At the PBE level, a (100)-oriented BaRhAgAs₂ surface (I-4m2) (4.4 Å film) shows a surface formation energy of 0.5 J/m^2.

According to PBEsol, a neutral Ge vacancy in GePb₂ (I-4m2) (30-atom cell, Pb-rich) (remark: doubtful: it includes the strain energy of another functional's geometry) has an E_form of 1.2 eV.

At the PBEsol level, neutral H in an interstitial position in ScAlN₂ (R-3m) (28-atom cell) shows a largest displacement magnitude among host-lattice atoms of 0.131 Å.

According to LAK, Hf₂V₂TiN₅ (Immm) (remark: doubtful: it includes the strain energy of another functional's geometry) has an enthalpy of formation of -1.5 eV per atom.

According to PBE, a (11-20)-oriented rhombohedral LiNbO₃ surface (R3c) (7.7 Å film) has a valence band maximum below the vacuum level of 7.3 eV.

According to rev-vdW-DF2, a substitutional Al impurity at the Sn site in SnPtSe₄ (P-3m1) (1 in 4) has a length of lattice vector a of 3.811 Å, a c lattice constant of 10.73 Å, an avg. dopant–NN distance (6 neighbors) of 2.607 Å and a relative change in mean atomic volume of -3.407 %.

At the PBE+D3(BJ) level, PdTa₂S₄Se₂ (C2/m) shows a mean interlayer d-spacing of 5.791 Å.

At the PBEsol level, TiWN (Cm) shows a near-Fermi-level density of states (DOS, window half-width ≈ 0.4 eV) of 0.389 states/eV per atom.

When Na2CdPb (F-43m) is measured, the volume is 25.22 Å³/atom (diffraction). At the PET-OMat-S (machine-learned potential) level, Na2CdPb (F-43m) shows a mean atomic volume of 27 Å³ per atom.

At the PBEsol level, a substitutional Fe impurity at the Co site in half-Heusler HfCoBi (1 in 8) (remark: doubtful: the moment doesn't fit the electron count, so bands are partly filled on this k-mesh) shows a total spin moment ms of the cell of 0.788 μB and a maximum site-projected spin moment of 0.629 μB.

According to LDA, a free-standing 2D crystal of GaB₃N₃As (Cm) (1 layer) (remark: doubtful) has a valence band maximum below the vacuum level of 3.6 eV.

According to PBEsol, a (010)-oriented TiGe₂ surface (Immm) (3.5 Å film) has an E_vac − EF of 4.8 eV.